Computed values

| formula | symmetry | case | method | remark | result | experiment |
|---|---|---|---|---|---|---|
| TlLiOS | P4/nmm | - | DFT (r2SCAN) | doubtful | near-Fermi-level density of states (DOS, window half-width ≈ 0.2 eV) 0.054 states/eV per atom | - |
| tetragonal silver gallium disulfide | - | - | WC | - | V/N 21 Å³ per atom | volume 21.30 Å³/atom (diffraction) |
| K₂BiSbF₁₂ | Cmmm | - | DFT (PBEsol) | doubtful | b lattice parameter 7.629 Å; smallest first-neighbour distance of potassium 2.614 Å; distance from potassium to the furthest atom in its first coordination sphere 2.632 Å | - |
| Ba₂TiRuO₆ | Amm2 | - | MACE-MPA-0 (machine-learned potential) | - | formation energy -2.5 eV/atom | - |
| SbVBr₈ | P2 | -3% equibiaxial strain in (010) | SevenNet-l3i5+D3(BJ) (machine-learned potential) | - | V/N 30 Å³ per atom | - |
| rock-salt LaO | Fm-3m | - | DFT (PBEsol) | - | density 7.759 g/cm^3; ⟨dNN⟩ 2.550 Å; lattice parameter a 5.099 Å; mean O-site bond distance (CN = 6) 2.550 Å | a = 5.145 Å (polycrystal, 295 K, synchrotron powder XRD) |
| MgAl | P2/m | -0.5% [001] uniaxial strain | DFT (PBEsol) | - | distance from magnesium to the furthest atom in its first coordination sphere 3.513 Å; mean strain normal to the load axis 0.163 % | - |
| B₂NP | P3m1 | - | GFN1-xTB (tight binding) | - | directional harmonic mean hole mass ⟨1/mh*⟩⁻¹ 0.366 m_0; shear modulus (VRH average) 174.3 GPa; Young's modulus (Voigt–Reuss–Hill average) 412.7 GPa; elastic stiffness constant C11 435.3 GPa; elastic stiffness constant C12 85.15 GPa | - |
| InGaPAs | R3m | +2.4% biaxial strain parallel to (0001), zero out-of-plane strain | GFN1-xTB (tight binding) | - | lowest optical phonon frequency at Γ (imaginary shown as negative) 43.14 cm-1 | - |
| rock-salt aluminium arsenide | - | +3% equibiaxial strain in (001) | GFN1-xTB (tight binding) | - | energy difference ΔE with respect to the unstrained lattice 19.17 meV per atom; average in-plane normal stress (+ tensile, − compressive) 5.395 GPa | - |
| NbP (niobium monophosphide) | I4₁md | +1.6% equibiaxial strain in (001) | DFT (PBE) | - | energy difference ΔE with respect to the unstrained lattice 8.724 meV per atom; average in-plane normal stress (+ tensile, − compressive) 5.701 GPa | - |
| InB₇P₅As₃ | Cm | - | DFT (PBE) | - | formation energy -0.1 eV/atom | - |